Within MS-PBEl, Ge3Pb3C4 (R3m, rhombohedral) is found to have a computed energy gap of 0.00 eV. MnFePdNi5 (Amm2) was studied in r2SCAN+rVV10, where its computed energy gap equals 0.00 eV. Sr2Ca2Sb2S (I4/mmm, tetragonal) was studied in HSE, where its computed energy gap equals 1.39 eV. Within r²SCAN, lanthanum sesquioxide (Pnma, orthorhombic) (+1% biaxial strain in the (100) plane, other dimensions held) is found to have a computed energy gap of 2.97 eV. As measured, unstrained La2O3 (P-3m1) has a band gap of 5.4 eV. the Mn-Fe-Pt-Co compound Mn2FePtCo2 (P4mm, tetragonal) was studied in r²SCAN (remark: doubtful), where its computed energy gap equals 0.00 eV. Within HSE06+D3, monoclinic benzene (C6H6) (at 3 GPa) is found to have a computed energy gap of 4.99 eV. Within HSE06+D3(BJ), C2H4O2SSe (Pc, monoclinic) (at 3 GPa) is found to have a computed energy gap of 4.09 eV. Within r²SCAN, In2B2As3Sb (Fmm2, orthorhombic) (at 1 GPa) is found to have a computed energy gap of 0.00 eV. CsAu2P (cesium gold phosphide) (I4_1/amd, tetragonal) was studied in GGA-PBEsol, where its computed energy gap equals 0.93 eV. Within HSE, UGeSe (I4/mmm, tetragonal) (+1.5% uniaxial strain along [001], other dimensions held) is found to have a computed energy gap of 0.00 eV. Within HSE06+D3, C20H46N2O2Zn2 (P-1, triclinic) is found to have a computed energy gap of 5.16 eV. Within GGA-PBEsol, the Ti-Ta-Cu compound Ti2TaCu3 (Cmmm, orthorhombic) (on the lattice of Ti2TaAl3) is found to have a computed energy gap of 0.00 eV. MgCdTe2 (magnesium cadmium telluride) (P-4m2, tetragonal) was studied in rMGGAC, where its computed energy gap equals 2.87 eV. An atomically thin sheet of Mo2S2SeTe was studied in MGGAC, where its computed energy gap equals 1.53 eV. Ba3In2O6 (barium indium oxide) (I4/mmm, tetragonal) (-1.5% uniaxial strain along [100]) was studied in HSE, where its computed energy gap equals 2.13 eV. Measurements on unstrained Ba3In2O6 (tetragonal, I4/mmm) find a band gap of 2.8 eV (powder). Within GGA-PBEsol, Al8PAs3Sb4 (C2, monoclinic) is found to have a computed energy gap of 1.10 eV. Within GGA-PBEsol, CrWB8 (chromium tungsten boride) (Pmn2_1, orthorhombic) (at 8 GPa) is found to have a computed energy gap of 0.00 eV. Within r²SCAN, Si4NbC3N2 (R-3m, rhombohedral) is found to have a computed energy gap of 0.00 eV. Within PBEsol+U, CaFeSi2O6 hedenbergite (spins ferromagnetic) (remark: doubtful: the run may have ended in a false, metastable or unconverged electronic or spin state) is found to have a computed energy gap of 0.33 eV. Ru2Hf2C3 (ruthenium hafnium carbide) (C2/m, monoclinic) was studied in GGA-PBEsol, where its computed energy gap equals 0.00 eV. Within HSE06+D3(BJ), C6N4 (P21/c) (+1.6% biaxial strain in the (010) plane, other dimensions held) is found to have a computed energy gap of 3.05 eV. Within HSE, SrCaSnPbTe4 (P2/m, monoclinic) (+2% uniaxial strain along [010]) is found to have a computed energy gap of 1.70 eV. Within WC, ZnCdHg4S2Se4 (Cm, monoclinic) is found to have a computed energy gap of 0.00 eV. Y2NiZn (P21/m) (+1.6% uniaxial strain along [001], other dimensions held) was studied in r²SCAN, where its computed energy gap equals 0.00 eV.